MoO2, (100) film, about 9 Å thick, with S for the outermost O by PW91 => near-Fermi-level density of states (DOS, window half-width ≈ 0.2 eV) 0.400 states/eV per atom, spin polarization near EF -1.71 %, largest local spin magnetic moment μ_spin 1.557 μ_B
GaS (R3m, rhombohedral), nanosheet, 2 layers by HSE06@PBE => calculated bandgap 2.82 eV; vs experiment: GaS (3-layer polytype, R3m): band gap 2.53 eV (nanostructure, optical)